Computed values

Calculations on a 2D sheet of ZrSnS4 (P2/m, No. 10) (2L) with DFT (LDA) yield an ionisation energy of 6.70 eV.
With DFT (r2SCAN), we obtain for hafnium incorporated on the yttrium sublattice in YAuGe (Cmc21, No. 36) (1 out of 8) a lattice parameter a of 4.425 Å, a b-axis length of 7.650 Å, a lattice parameter c of 7.294 Å, an average distance from the impurity site to the 14 nearest atoms of 3.181 Å and a relative change in volume per atom of -1.692 %.
Calculations on LiNbO3-type MnSnO3 with rigid-ion Morse (force field) (remark: not the ground state) yield a cell volume per atom of 11.8 Å^3/atom. In experiments on MnSnO3 (R-3), the volume is 12.02 Å³/atom (diffraction).
With DFT-PBE, we obtain for the (1 0 0) facet of PtPdGeSi (Pmn21, No. 31) (7.1 Å thick layer) a DOS near E_F (about ±0.2 eV) of 0.388 states/eV per atom.
Calculations on W2GeSi3 (Amm2, No. 38) with SevenNet-l3i5 (machine-learned potential) yield a cell volume per atom of 14.1 Å^3/atom.
Calculations on the (3 1 1) facet of antifluorite Na2Te (8.7 Å thick layer) with DFT-PBEsol yield an ionisation energy of 3.89 eV.
With DFT-PBE, we obtain for the (0 0 1) facet of TiO2 (Pnma, No. 62) (18.1 Å thick layer) an electron affinity of 4.12 eV. As measured, TiO2 (phase not stated) has an electron affinity of 4 eV.
With WC, we obtain for Ga4Al3BN4As4 (P3m1, No. 156) (remark: doubtful: it includes the strain energy of another functional's geometry) a formation enthalpy of -0.31 eV atom⁻¹.
With PBE+D3(BJ), we obtain for Na2BrCl (P4/mmm, No. 123) a one-third of the trace of the high-frequency dielectric tensor of 2.728, an orientationally averaged refractive index in the long-wavelength limit of 1.652 and an optical birefringence (extraordinary minus ordinary) of -0.003.
With r2SCAN+rVV10, we obtain for a neutral Cu interstitial in Mo2Se3Te (P3m1) (24-atom cell, from the pure elements) (remark: doubtful: it includes the strain energy of another functional's geometry) a formation energy E_f of 1.68 eV.
With SCAN, we obtain for CsNaF3 (Pm-3m) a cell volume per atom of 17.2 Å^3/atom.
With optB88-vdW, we obtain for a sheet of BiSbSTe2 (R3m) (3 layers) (remark: doubtful: the gap is so narrow that the bands may be crossed or inverted) a calculated lowest direct bandgap of 0.047 eV.
Calculations on the neutral arsenic vacancy (site 3 of 3) in InGaPAs (P1, No. 1) (pure-element reservoirs, 24-atom supercell) with PBE+D3(BJ) (remark: doubtful: it includes the strain energy of another functional's geometry) yield a formation energy E_f of 2.01 eV.
Calculations on Lu2Al2GeSi (Imm2, No. 44) with DFT-PBE yield a DOS near E_F (about ±0.2 eV) of 0.197 states/eV per atom.
Calculations on the (11-20) facet of CoFe (P-6m2, No. 187) (4.9 Å thick layer) with DFT-PBE (remark: doubtful) yield a work function Φ of 4.49 eV.
Calculations on the (1 0 0) facet of Hf2CSi (Pmn21, No. 31) (6.4 Å thick layer) with DFT-PBEsol yield a DOS near E_F (about ±0.2 eV) of 0.391 states/eV per atom.
Calculations on Ga2Al3InP4As2 (Cm, No. 8) with DFT-PBEsol yield a H_V (empirical estimate) of 6.396 GPa, a speed of sound (longitudinal, polycrystalline) of 5.897 km/s, a transverse acoustic velocity v_T in polycrystalline form of 3.318 km/s and a Debye temperature from elastic constants of 392.8 K.
Calculations on the neutral aluminum vacancy (site 5 of 6) in Ta2NbWAl12 (Pmmm, No. 47) (32-atom supercell) with DFT (r2SCAN) yield a DOS near E_F (about ±0.4 eV) of 0.194 states/eV per atom.
With DFT (r2SCAN), we obtain for the (110) surface of MnFe2Co (P4mm) (5.9 Å film) (remark: doubtful) a work function Φ of 4.78 eV.
Calculations on α-quartz SiO2 with HSE06@PBE yield a calculated lowest direct bandgap of 7.835 eV. In the lab, SiO2 (P42/mnm) shows an optical gap of 8.75 eV (single crystal, 290 K, optical absorption threshold).
Calculations on the (11-20) facet of MgHgZn2O4 (P3m1, No. 156) (5.0 Å thick layer) with DFT (r2SCAN) yield a calculated lowest direct bandgap of 1.579 eV.
With DFT (r2SCAN), we obtain for MgZn3Sn2O8 (Pm) (remark: doubtful: it includes the strain energy of another functional's geometry) an energy of mixing ΔE_mix (reference states: Mg2SnO4 and Zn2SnO4, both in space group Pbam) of 7.699 meV/atom.
With DFT (r2SCAN), we obtain for a 2D sheet of BiSbSeTe2 (remark: doubtful) an ionisation energy of 5.22 eV.
With r2SCANh, we obtain for Al2PAs (R3m, No. 160) ((0001) biaxial strain ε = +1.2% (a {111} plane of the underlying cubic structure)) a calculated largest spacing between adjacent energy levels near the Fermi level of 2.301 eV and a calculated highest occupied to lowest unoccupied eigenvalue gap of 2.301 eV.
Calculations on the (0001) facet of trigonal Te (11.9 Å thick layer) with PBE+D3(BJ) yield an ionisation energy of 5.30 eV. In the lab, Te (P3121) shows an ionisation energy of 4.9 eV (sum of gap and electron affinity).
With revPBE, we obtain for the (001) surface of rock-salt HfN (Fm-3m) (9.1 Å film) a DOS near E_F (about ±0.2 eV) of 0.387 states/eV per atom.
Calculations on the (10-10) facet of 6H-ZnS (7.6 Å thick layer) with HSE06@PBE yield a calculated electronic band gap of 2.12 eV. Measurements on bulk ZnS (6H, P63mc) find a band gap of 3.84 eV.
With DFT-PBEsol, we obtain for the (11-20) facet of PtCoO2 (R-3m, No. 166) (5.6 Å thick layer) a DOS near E_F (about ±0.2 eV) of 0.649 states/eV per atom.
Calculations on the (1 1 1) facet of Cu2O (Pn-3m, No. 224) (4.9 Å thick layer) with DFT-PBEsol yield a surface energy σ of 0.91 J/m^2.
With DFT-PBE, we obtain for gold incorporated on the ruthenium sublattice in LaRu2Si2 (I4/mmm, No. 139) (1 out of 10) a substitution energy of 0.70 eV.
With SevenNet-0 (machine-learned potential), we obtain for gallium incorporated on the silicon sublattice in PdNiGeSi (Pmn21, No. 31) (1 out of 8) (remark: doubtful: it relaxed to a cell whose proportions differ from the given one's by over 8%) a substitution energy of 0.03 eV.
With MACE-MPA-0 (machine-learned potential), we obtain for CrCS (Pmn21, No. 31) (remark: doubtful: it relaxed to a cell whose proportions differ from the given one's by over 8%; without LO-TO splitting) a highest optical phonon frequency at Γ of 614 1/cm.